DFT results

- SrRhCd in P21/c: r²SCAN E_f -0.34 eV per atom
- HfZr3C2 in R-3m: r²SCAN bulk elastic modulus 130 GPa
- Ag4TeSe2 in P1: r²SCAN net magnetic moment μ 0.00 μB/atom
- fluorite-type nickel disilicide: r²SCAN net magnetic moment μ 0.00 μB/atom
- MgRh2P in Pnma, (101) surface: r²SCAN E_vac − EF 3.94 eV
- LiNiSn in P63/mmc: r²SCAN net magnetic moment μ 0.00 μB/atom
- TaZn2Al in P4/mmm: derived from VASP (r2SCAN) and from the RPA on formation and cohesion (on r2SCAN's orbitals) absolute difference between the RPA and DFT formation energies 0.021 eV per atom
- YCrO4 in I41/a: the RPA on the spins' coupling (on r2SCAN+U's orbitals) FM stabilisation energy in the random-phase approximation (RPA) -8 meV per magnetic atom
- AgSbTe in Pnma: r2SCANh V/N 33.3 A^3/atom
- Nb3MoSe8 in Pm: rev-vdW-DF2 calculated energy gap 0.00 eV
- TlOH·H2O in Cmc21: rev-vdW-DF2 net magnetic moment μ 0.00 μB/atom
- MnSn in P6/mmm: r²SCAN largest site-resolved magnetic moment 3.54 μB, magnetization 0.00 T, abs((N_↑ − N_↓)/(N_↑ + N_↓)) at EF 0.00 %, energy advantage of parallel spin alignment over the best alternative arrangement -45 meV per magnetic atom
- cesium oxide (Cs2O) in Fm-3m: HSE06 calculated smallest direct band-gap energy Eg,dir 2.96 eV; vs experiment: Cs2O (R-3m): smallest direct gap = 2.2 eV (powder, 4.2 K, optical absorption)
- Mg2TeO5 in C2/c: AFQMC on the volume (with the RPA's size correction) bulk modulus K calculated with AFQMC 140 GPa, equilibrium volume V0 from auxiliary-field QMC 11.05 A^3/atom, volume correction ΔV/V from AFQMC -0.3 %
- mercury(II) molybdate (HgMoO4) in C2/c: r2SCAN+U bulk elastic modulus 72 GPa
- BaCoSi2 in Pmmn, (001) facet, spin polarization neglected: r²SCAN E_vac − EF 1.53 eV
- ScHBr2 in P63/mmc: r²SCAN E_f -1.51 eV per atom
- ZrNb2O6 in P42/mnm: r²SCAN largest site-resolved magnetic moment 0.48 μB, magnetization 0.21 T, abs((N_↑ − N_↓)/(N_↑ + N_↓)) at EF 98 %, energy advantage of parallel spin alignment over the best alternative arrangement 34.9 meV per magnetic atom
- SrMn2As2 in P-3m1: r²SCAN E_f -0.93 eV per atom
- monticellite (calcium magnesium orthosilicate): diffusion Monte Carlo on cohesion (with LDA's fixed nodes) DMC atomization energy per atom 6.04 eV per atom
- InAsTe3 in P21/m, (001) facet: r2SCAN+rVV10 surface formation energy 0.17 J m⁻²
- V2WO6 in P42/mnm, u: 8.0, double counting: following, bands: pbesol, kelvin: 600: PBEsol+DMFT at 600 K with U = 8 eV, paramagnetic DMFT gap in the paramagnetic phase 1.1 eV, largest long-lived local moment along one axis in paramagnetic DMFT 1.92 μB, largest unscreened (instantaneous) local moment along one axis within DMFT 2.15 μB
- Cu2GaAlTe4 in I-4: r²SCAN bulk elastic modulus 55 GPa
- SrMg2Ga2N4 in Cm, (20-1) surface: r²SCAN (remark: may be polar) surface formation energy 1.49 J m⁻²
- Ba4BiSbO in I4mm: AFQMC on cohesion (with the RPA's size correction) cohesive energy from auxiliary-field quantum Monte Carlo 3.92 eV per atom, ratio of the correlation contribution to the total cohesive energy 41 %
- anti-Ruddlesden-Popper Sr4Sb2O: AFQMC on cohesion (with the RPA's size correction) cohesive energy from auxiliary-field quantum Monte Carlo 3.92 eV per atom, ratio of the correlation contribution to the total cohesive energy 38.3 %
- C14 TbMg2: r²SCAN bulk elastic modulus 44 GPa
- KLiS in P4/nmm: r2SCAN+rVV10 V/N 21.2 A^3/atom
- LaPd2GeSb in P4/nmm: r²SCAN bulk elastic modulus 110 GPa
- Ti2NbTl in Cmcm, (010) facet: r²SCAN E_vac − EF 4.58 eV
- Ge3Se4 in P212121, start: HSE06: GW (G0W0 from HSE06) calculated energy gap 2.22 eV
- SrMg4Ge3 in P4/mmm: r²SCAN rigidity modulus 44 GPa, Young's modulus 103 GPa